formula	symmetry	case	observed	theory	result
V2WO6	Pbcn, #60	-	V2WO6 (P42/mnm): volume 10.55 Å³/atom (diffraction)	r²SCAN+U	volume 10.6 Å³/atom
Mg2SiO4 (dimagnesium silicate)	I-42d, #122	-	Mg2SiO4 (Pnma): volume 10.37 Å³/atom (diffraction)	r²SCAN, at 300 K with vibrations	volume at 300 K with vibrations by r2SCAN 11.11 Å³ per atom
KAlHF3	Cmmm, #65	-	-	HSE06	calculated least direct gap 8.60 eV
Y3RhO	Pnma, #62	-	-	PBEsol	resistivity at 300 K 175.5 μΩ cm
RhSn	P213	-	-	r2SCAN	shear modulus 63 GPa; Young's modulus 166 GPa
Ba(IO3)2 (barium iodate)	C2/c, #15	-	formation enthalpy -997.5 kJ/mol (298 K)	r2SCAN	formation energy -1.14 eV/atom
Pb4La4Ti7O24(10-11) surface	P3, #143	-	-	r2SCAN	surface energy 0.96 J/m2
K5Li2Sr2Te3	P-3m1, #164	spin-orbit: if heavy	-	the Boltzmann equation for a metal (r²SCAN, scaled by Ziman's formula, with PBEsol's spin-orbit correction)	phonon-limited resistivity at 77 K by Ziman's formula in r2SCAN, with any correction for spin-orbit coupling 4.03 μΩ cm
AgZn3	P-6m2, #187	-	-	r2SCAN	magnetic moment 0.00 μB/atom
La3ThP4	Pm-3m, #221	spin-orbit: if heavy	-	the Boltzmann equation for a metal (on r²SCAN's electron-phonon coupling, with PBEsol's spin-orbit correction)	phonon-limited resistivity at 300 K 25.25 μΩ cm; phonon-limited resistivity at 300 K along the best direction in r2SCAN, with any correction for spin-orbit coupling 25.25 μΩ cm; ratio of the highest to the lowest resistivity by direction in r2SCAN, with any correction for spin-orbit coupling 1.00; mean free path of electrons at 300 K in r2SCAN, with any correction for spin-orbit coupling 12.5 nm; Drude lifetime of the electrons at 300 K in r2SCAN, with any correction for spin-orbit coupling 18.2 fs; resistivity at 300 K of a square wire 8 nm wide in r2SCAN, with any correction for spin-orbit coupling 46.7 μΩ cm
Ba2Sn3O8	C2/m	-	-	r2SCAN	shear modulus 37 GPa; Young's modulus 100 GPa
ScGa2RhO6	R-3m, #166	-	-	r2SCAN	shear modulus 96 GPa; Young's modulus 252 GPa